| Formula | Symmetry | Case | Functional | Remark | Result | experiment |
|---|---|---|---|---|---|---|
| CuNiAl2 | Fm-3m | - | MACE-MPA-0 (machine-learned potential) | - | bulk modulus B0 148 GPa | - |
| Mn2Al2PbSn | P4mm | on the lattice of Mn2Al2PbGe | LDA | - | mean NN distance 2.521 Å; mean bond length between the Sn site and its 9 nearest neighbours 2.741 Å | - |
| Hf2CN | P4/mmm | (001) plane strained biaxially by -2.4% | PET-MAD-S 1.6 (machine-learned potential) | - | min. optical phonon freq. at Γ (imag. as negative) 139.1 cm⁻¹ | - |
| Ni6MnV | Pmm2 | - | SevenNet-0 (machine-learned potential) | - | bulk modulus B0 186 GPa | - |
| In3PAs2 | P3m1 | - | PET-OMat-S (machine-learned potential) | - | formation energy per atom -0.23 eV per atom | - |
| Zr3TiO8 | Pm-3m | - | r²SCAN | - | volume 10.6 A^3/atom | - |
| NbTaN2 | C2/m | +3% biaxial (001) strain at constant perpendicular cell length | rSCAN | - | DOS within ~0.2 eV of EF 0.172 states/eV per atom | - |
| Zn2GeSiN4 | Pc | - | SevenNet-0 (machine-learned potential) | - | min. optical phonon freq. at Γ (imag. as negative) 129.3 cm⁻¹ | - |
| SnZrTe4 | P2/m | - | optB88-vdW | doubtful | DOS within ~0.2 eV of EF 0.519 states/eV per atom | - |
| CuAu-type BiLi | - | under uniaxial strain of +2.4% in the [100] direction, other dimensions fixed | GGA-PBEsol | without LO-TO splitting | highest Γ-point phonon frequency 259 cm⁻¹ | - |
| HgS | P63mc | - | GGA-PBE | without LO-TO splitting | highest Γ-point phonon frequency 265 cm⁻¹ | HgS (P3121): highest zone-centre phonon 342 cm⁻¹ (Raman and infrared spectroscopy) |
| AgCuGeSe3 | Cm | - | GGA-PBEsol | - | DOS within ~0.2 eV of EF 0.170 states/eV per atom | - |
| Ga6Al2Te3Se3S2 | Pm | under 6 GPa | PBE+D3(BJ) | - | average electron effective mass 0.48 mₑ | - |
| BiGa2N3 | Cm | - | GGA-PBE | doubtful: it includes the strain energy of another functional's geometry | formation energy per atom 0.15 eV per atom | - |
| alpha2-trititanium aluminide | - | (0001) plane strained biaxially by -1.5% | EAM (force field) | - | volume 16.9 A^3/atom | unstrained Ti3Al (P63/mmc): volume 16.72 Å³/atom (300 K, diffraction) |
| rutile tin(IV) oxide | - | - | GGA-PBE | doubtful | average ε∞ 4.818; zero-frequency electronic refractive index (directional average) 2.195 | electronic permittivity 4 (rutile, directional average), refractive index 2 (rutile, approximate) |
| Mo2Nb2S5Se3 | P3m1 | - | GFN1-xTB (tight binding) | - | DOS within ~0.4 eV of EF 0.497 states/eV per atom | - |
| AlGa2PAs2 | Pm | - | GFN1-xTB (tight binding) | - | volume 22.7 A^3/atom | - |
| PbHfSr2O6 | Amm2 | at the lattice parameters of Sr2HfTiO6 | LDA | - | calculated min. direct gap 2.676 eV | - |
| tellurium(IV) fluoride | P212121 | - | PBE+D3(BJ) | - | longest Te–X distance (X = first-shell neighbor) 2.212 Å | - |
| TaTiSi2 | Pmm2 | - | GGA-PBE | - | a 3.558 Å; b-axis lattice constant 3.781 Å; c-axis length 4.554 Å; D_calc 7.725 g/cm³; mean NN distance 2.604 Å | - |
| Hf4Se5Te3 | Cm | Cm site ordering, fraction of unlike pairs = 46% | SevenNet-l3i5 (machine-learned potential) | doubtful: it includes the strain energy of another functional's geometry | energy relative to the Cm ordering with 33% unlike pairs -14.08 meV/atom | - |
| cubic rubidium triiodoplumbate | Pm-3m | - | WC | - | average electron effective mass 0.15 mₑ | - |
| Tl2SiSe3 | P-1 | - | HSE | - | calculated energy band gap 2.02 eV | Tl2SiSe3 (phase not stated): band gap 2.1 eV |
| BaPbTiSnO6 | P42/mmc | - | HSE | - | calculated min. direct gap 4.035 eV | - |
| OsMg2H6 | Fm-3m | (111) plane strained biaxially by -1% | GGA-PBEsol | without LO-TO splitting | highest Γ-point phonon frequency 2104 cm⁻¹ | - |
| SnGe2N4 | Imma | (001) plane strained biaxially by -2% | GGA-PBEsol | - | average electron effective mass 0.18 mₑ | - |
| WS2 | - | sheet, +1.5% uniaxial strain in its plane, at right angles to a shortest lattice vector | GGA-PBEsol | - | strain energy 2.902 meV/atom; uniaxial stress (tension positive) 2.140 N/m | - |
| TiHfN2F2 | P-4m2 | - | rVV10 | - | volume 11.0 A^3/atom | - |
| rock-salt VN | Fm-3m | - | GGA-PBEsol | - | bulk modulus B0 345 GPa | VN (B1, Fm-3m): bulk modulus 268 GPa (film on MgO substrate, may not reflect bulk value) |
| AlMo2WN4 | Cm | (001) plane strained biaxially by +1.5% | GGA-PBE | - | longest Mo–X distance (X = first-shell neighbor) 2.132 Å; out-of-plane strain normal to (001) -0.923 % | - |
| lanarkite (Pb2SO5) | - | +2% biaxial (001) strain at constant perpendicular cell length | HSE06@PBE | - | calculated min. direct gap 4.485 eV | - |